Computed values

compound, space group, case, functional, remark, result, measured
ZrHf2SSe5, P3m1, -1.5% strain applied along the [11-20] axis, r2SCAN0, -, calculated minimum direct band gap 2.416 eV, -
fergusonite lanthanum niobate, -, -, rev-vdW-DF2, -, calculated minimum direct band gap 3.872 eV, "optical gap 4.35 eV (from a fit that allows for excitons, at an unstated temperature, by diffuse reflectance, on a powder)"
ScIn6GaN8, P3m1, -, HISS, -, calculated minimum direct band gap 1.845 eV, -
Sr3Sc2Cu2O5S2, I4/mmm, -, DD-PBE0, -, calculated minimum direct band gap 3.315 eV, "band gap 3.11 eV (powder, diffuse reflectance)"
BeCdO2, I-42d, 6 GPa, mBEEF, -, calculated minimum direct band gap 2.190 eV, -
chalcopyrite MgSiAs2, I-42d, "+1.6% biaxial strain in the (100) plane, other dimensions held", DFT-HSE06, -, calculated minimum direct band gap 1.932 eV, unstrained MgSiAs2 (I-42d): band gap 1.83 eV
Ca2Mg2AsSe2Cl, Imm2, -, HSE03, -, calculated minimum direct band gap 2.313 eV, -
SrInClBr2, P21/m, -, DFT-PBEsol, -, calculated minimum direct band gap 2.722 eV, -
tin monoxide, Pmn21, +3.6% shear deformation between [100] and [001], rev-vdW-DF2, doubtful: it relaxed to a cell whose proportions differ from the given one's by over 8%, calculated minimum direct band gap 2.095 eV, unstrained SnO (P4/nmm): smallest direct gap 2.27 eV
Te2As2S, R-3m, -, HSE06+D3, -, calculated minimum direct band gap 1.058 eV, -
ScGaAlN3, I4mm, +1.6% strain applied along the [001] axis, DFT-r2SCAN, -, calculated minimum direct band gap 1.249 eV, -
AuIrS2, R-3m, -2% strain applied along the [0001] axis, DFT-HSE06, -, calculated minimum direct band gap 2.711 eV; strain energy per atom 6.567 meV per atom; uniaxial normal stress (compression negative) -5.446 GPa, -